{"compound": "WTi3N4", "space_group": "Cmm2", "method": "PBEsol", "density [g/cm³]": 8.310, "mean distance to the nearest neighbour [Å]": 2.111, "lattice constant a [Å]": 5.441, "lattice constant b [Å]": 5.697, "lattice constant c [Å]": 4.945, "mean distance from the Ti site to its 6 nearest neighbours [Å]": 2.138}
{"compound": "calcium thioaluminate (CaAl2S4)", "space_group": "No. 166", "system": "+4.5% shear strain between [1-100] and [0001]", "method": "PET-OMAD-S+D3(BJ) (machine-learned potential)", "lowest optical phonon at the zone centre (negative if imaginary) [cm⁻¹]": 45.70}
{"compound": "IrCo2V3", "space_group": "No. 12", "method": "PBEsol", "energy of formation [eV per atom]": -0.3}
{"compound": "L12 trinickel silicide", "system": "+4.5% shear strain between [110] and [001]", "method": "HSE06", "density of states within about 0.2 eV of the Fermi level [states/eV per atom]": 0.342, "mean Fermi velocity [10⁵ m/s]": 1.932, "energy relative to the unstrained cell [meV/atom]": 8.936, "shear stress [GPa]": 6.210}
{"compound": "AuSCl", "space_group": "P-1", "method": "optPBE-vdW", "volume [Å³ per atom]": 25}
{"compound": "Ni3Pt3Ge2Si", "space_group": "No. 189", "method": "MACE-MPA-0 (machine-learned potential)", "energy of formation [eV per atom]": -0.5}
{"compound": "TiNbSi2As2", "space_group": "P4mm", "method": "r2SCAN", "density of states within about 0.2 eV of the Fermi level [states/eV per atom]": 0.293}
{"compound": "GaAlIn2P3As", "space_group": "No. 8", "system": "+1% biaxial strain in the (010) plane", "method": "PBEsol", "calculated smallest direct gap [eV]": 0.792}
{"compound": "InCuHfMg", "space_group": "No. 44", "method": "PET-MAD-S 1.6 (machine-learned potential)", "volume [Å³ per atom]": 19}
{"compound": "NiTa2", "space_group": "No. 69", "method": "r2SCAN", "density [g/cm³]": 15.12, "mean distance to the nearest neighbour [Å]": 2.612, "lattice constant a [Å]": 3.646, "lattice constant b [Å]": 4.190, "lattice constant c [Å]": 12.10, "mean distance from the Ni site to its 12 nearest neighbours [Å]": 2.733}
{"compound": "AuTiB", "space_group": "No. 164", "method": "HISS", "density of states within about 0.2 eV of the Fermi level [states/eV per atom]": 0.283}
{"compound": "In3Hg3As2PSe3", "space_group": "No. 8", "method": "PBEsol", "calculated band gap [eV]": 0.0}
{"compound": "silicon (Si)", "space_group": "No. 55", "method": "Tersoff (force field)", "volume [Å³ per atom]": 21, "experiment": "Si (Fd-3m): volume = 20.02 Å³/atom (298 K, diffraction)"}
{"compound": "GaCuMg2Se4", "space_group": "No. 121", "method": "PBEsol", "lowest optical phonon at the zone centre (negative if imaginary) [cm⁻¹]": 62.07}
{"compound": "rhombohedral ZnIn2S4", "space_group": "R3m", "system": "+1.5% biaxial strain in the (0001) plane", "method": "rVV10", "remark": "without LO-TO splitting", "top optical phonon [cm⁻¹]": 336}
{"compound": "Ga2Al3P5", "space_group": "I-4m2", "method": "LDA", "energy of formation [eV per atom]": -0.5}
{"compound": "Ta3ZrSi4Te4", "space_group": "No. 107", "method": "HSE06+D3(BJ)", "energy of formation [eV per atom]": -0.6}
{"compound": "NiCuAl2", "space_group": "Cm", "method": "PBEsol", "energy of formation [eV per atom]": -0.4}
{"compound": "B5PAs2Sb2", "space_group": "No. 44", "method": "optPBE-vdW", "hole mass (harmonic mean over directions) [m_e]": 0.236}
{"compound": "CsKGeCl6", "space_group": "F-43m", "method": "HSE06", "calculated smallest direct gap [eV]": 3.618}
{"compound": "BaAs2", "space_group": "No. 15", "method": "PET-OMat-S (machine-learned potential)", "bulk modulus [GPa]": 36}
{"compound": "Co3Si", "space_group": "Pm-3m", "system": "+0.75% biaxial strain in the (111) plane", "method": "HSE06", "lowest optical phonon at the zone centre (negative if imaginary) [cm⁻¹]": 181.7}
{"compound": "Cd2I3Cl3", "space_group": "No. 5", "method": "AM05", "mean electron mass [electron masses]": 1.20}
{"compound": "MgSnSeTe", "space_group": "No. 186", "method": "rVV10", "remark": "without LO-TO splitting", "top optical phonon [cm⁻¹]": 267}
{"compound": "1T-vanadium diselenide", "space_group": "No. 164", "method": "rVV10", "density of states within about 0.2 eV of the Fermi level [states/eV per atom]": 0.537, "mean Fermi velocity [10⁵ m/s]": 2.814, "spin polarisation near the Fermi level [%]": 7.11, "largest spin moment on one atom [μB]": 0.833}
{"compound": "WVSe3Te", "space_group": "No. 156", "system": "on the lattice of NbWSe3Te", "method": "rVV10", "net moment [μB per atom]": 0.2}
{"compound": "BaSb2O6", "space_group": "C2/m", "method": "r2SCAN+D3(BJ)", "mean electronic relative permittivity": 3.403, "long-wavelength refractive index (mean over directions)": 1.845}
{"compound": "Au2ScCdSi2", "space_group": "No. 187", "method": "LDA", "energy of formation [eV per atom]": -0.5}
{"compound": "InMg2Rh3", "space_group": "No. 123", "method": "HSE06", "remark": "doubtful: it includes the strain energy of another functional's geometry", "energy of formation [eV per atom]": -0.7}
{"compound": "AlInCd3S6", "space_group": "No. 160", "system": "on the lattice of Zn3InAlS6", "method": "r2SCAN+D3(BJ)", "mean distance to the nearest neighbour [Å]": 2.380, "mean distance from the Cd site to its 4 nearest neighbours [Å]": 2.403}
{"compound": "Cd2AgCuBa2S5", "space_group": "No. 8", "system": "+2.25% biaxial strain in the (001) plane", "method": "r2SCAN", "calculated smallest direct gap [eV]": 1.216}
{"compound": "ScV2N", "space_group": "Cmmm", "method": "PET-MAD-S 1.6 (machine-learned potential)", "energy of formation [eV per atom]": -0.8}